Crystal & Space group & System & Theory & V/N [Å³ per atom] & experiment \\
\hline
niobium vanadium fluoride (NbVF$_6$) & I4/mmm & +2% equibiaxial strain in (110) & DFT (PBEsol) & 16.4 & - \\
Fe$_6$C$_3$N$_2$ & R$\bar{3}$m & P = 6 GPa & DFT (r2SCAN) & 8.8 & - \\
potassium gallium phosphide (K$_3$GaP$_2$) & C2/c & - & DFT (PBEsol) & 35.7 & - \\
lead magnesium tin sulfide (Pb$_2$MgSnS$_4$) & Pmm2 & - & DFT (r2SCAN) & 24.0 & - \\
Eu2Co3RuSi4 & C222 & +1% uniaxial strain along [010] & DFT (r2SCAN) & 15.9 & - \\
Ca$_2$Ni$_6$SiC & R$\bar{3}$m & - & DFT (r2SCAN) & 13.6 & - \\
In$_3$GaAl$_2$As$_5$P & Cm & - & MS0 & 25.2 & - \\
calcium iridium oxide (Ca$_2$IrO$_4$) & I4/mmm & - & DFT-LDA & 12.2 & Ca2IrO4 (P-62m): volume 11.70 Å³/atom (diffraction) \\
beryllium magnesium telluride (Be$_4$MgTe$_5$) & I$\bar{4}$m2 & - & DFT (PBEsol) & 24.1 & - \\
Ti-Ni-Pt compound Ti$_6$NiPt & Pm$\bar{3}$ & - & DFT-LDA & 14.5 & - \\
Sc2Ge2O7 & C2/c & - & DFT (PBEsol) & 12.4 & - \\
Ag$_8$SbP$_2$ & C2/m & - & hybrid DFT (HSE06) & 19.1 & - \\